Computed values

Ca5Hg3 in I4/mcm, tetragonal / DFT-r2SCAN / cell volume per atom 30.7 A^3/atom [experimental value: volume = 30.81 Å³/atom (diffraction)]
ZnGa2GeO6 in R3, rhombohedral / DFT-r2SCAN / cell volume per atom 9.7 A^3/atom
KCaI3 in R3c, rhombohedral / r2SCAN+rVV10 / cell volume per atom 42.8 A^3/atom
LiCdScF6 in P-31c, trigonal / DFT-r2SCAN / cell volume per atom 12.6 A^3/atom
KBr2F in Pmc2_1, orthorhombic / DFT-r2SCAN / cell volume per atom 28.3 A^3/atom
AgPTe2 in R-3m, rhombohedral / r2SCAN+rVV10 / cell volume per atom 23.8 A^3/atom
RbKTe in P4/nmm / r2SCAN+rVV10 / cell volume per atom 43.2 A^3/atom
HfBr2Cl2 in P2/c / r2SCAN+rVV10 / cell volume per atom 29.7 A^3/atom
Ni3Zn in Pm-3m, cubic / DFT-r2SCAN / cell volume per atom 11.0 A^3/atom
RuSn2 in Fm-3m, cubic / DFT-PBE / cell volume per atom 21.9 A^3/atom [experimental value: RuSn2 (I4/mcm): volume = 19.37 Å³/atom (diffraction)]
PbLaLuS4 in Pnma, orthorhombic / DFT-r2SCAN / cell volume per atom 24.8 A^3/atom
PrBr3 in P6_3/m, hexagonal / r2SCAN+rVV10 / cell volume per atom 30.3 A^3/atom [experimental value: volume = 29.59 Å³/atom (diffraction)]
KCd4P3 in R-3m, rhombohedral / r2SCAN+rVV10 / cell volume per atom 24.1 A^3/atom [experimental value: volume = 24.20 Å³/atom (200 K, diffraction)]
Ca9P in P-3m1, trigonal / DFT-r2SCAN / cell volume per atom 41.3 A^3/atom
KCo2In9 in P6/mmm / DFT-r2SCAN / cell volume per atom 23.4 A^3/atom [experimental value: volume = 23.63 Å³/atom (293 K, diffraction)]
AgI2 in P2_1/c, monoclinic / r2SCAN+rVV10 / cell volume per atom 37.4 A^3/atom